Simulation summary

Q: What does DFT (PBEsol) give for monoclinic CdMg2O4Zn (space group Pm, monoclinic) (-1% biaxial strain in the (001) plane)?
A: The lattice parameter along the a axis is 5.273 angstrom, the lattice constant b is 3.291 angstrom, the length of lattice vector c is 5.882 angstrom, the volumetric mass density is 4.724 g/cm^3, the average nearest-neighbor distance is 1.986 angstrom and the minimum distance from Mg to its nearest neighbors is 1.924 angstrom.

Q: What does DFT (PBEsol) give for trigonal MgPb2Se2Te (space group P-3m1, trigonal)?
A: The minimum optical phonon frequency ω_min at the Γ point (imaginary modes negative) is 51.54 cm-1.

Task: estimate the rev-vdW-DF2 result for monoclinic Cl4MoSn (space group P2/m, monoclinic).
Answer: volumetric mass density 4.166 g/cm^3, average nearest-neighbor distance 2.515 angstrom, lattice parameter along the a axis 5.747 angstrom, lattice constant b 3.286 angstrom, length of lattice vector c 7.774 angstrom and angle between the a and c axes of the conventional cell 104.6 °

Q: What does WC give for tetragonal Au3Li (space group I4/mmm, tetragonal) (+1.5% biaxial strain in the (001) plane)?
A: The mean atomic volume is 16.3 Å³ per atom.
Experiment gives unstrained Au3Li (Pm-3m) a volume of 15.68 Å³/atom (diffraction).

Task: estimate the TPSS result for a freestanding sheet of zirconium nitride bromide.
Answer: ionisation energy 6.30 eV

Task: estimate the DFT (PBE) result for alpha-CdSO4 (space group Pmn21) (+2% biaxial strain in the (100) plane).
Answer: electron effective mass 0.44 mₑ

Q: What does PET-OMat-S+D3(BJ) (machine-learned potential) give for orthorhombic O6Si2Ti (space group C222, orthorhombic)?
A: The mean atomic volume is 15.8 Å³ per atom.

Task: estimate the PET-MAD-S 1.6 (machine-learned potential) result for GeCSi10 (space group Cm) (+2.25% shear strain between [010] and [001]).
Answer: minimum optical phonon frequency ω_min at the Γ point (imaginary modes negative) 115.4 cm-1

Task: estimate the GFN1-xTB (tight binding) result for hexagonal boron monoarsenide (space group P63/mmc, hexagonal) (-1% biaxial strain in the (0001) plane).
Answer: mean atomic volume 16.7 Å³ per atom
Experiment gives unstrained BAs (F-43m) a volume of 13.63 Å³/atom (diffraction).

Task: estimate the DFT (PBE) result for orthorhombic BrCl5RbTl5 (space group Pmmm, orthorhombic) (-2.4% biaxial strain in the (001) plane, other dimensions held).
Answer: calculated bandgap energy 2.42 eV

Task: estimate the PET-OMat-S (machine-learned potential) result for α-Ta2C (space group P-3m1) (-1% biaxial strain in the (0001) plane).
Answer: mean atomic volume 13.7 Å³ per atom
Measurements on unstrained Ta2C (P-3m1) find a volume of 13.77 Å³/atom (293 K, diffraction).

Q: What does DFT (PBEsol) give for rhombohedral GeSe (space group R3m)?
A: The calculated min. direct gap is 0.464 eV.
In the lab, GeSe (orthorhombic layered, Pnma) shows a smallest direct gap of 1.21 eV (300 K, photoreflectance).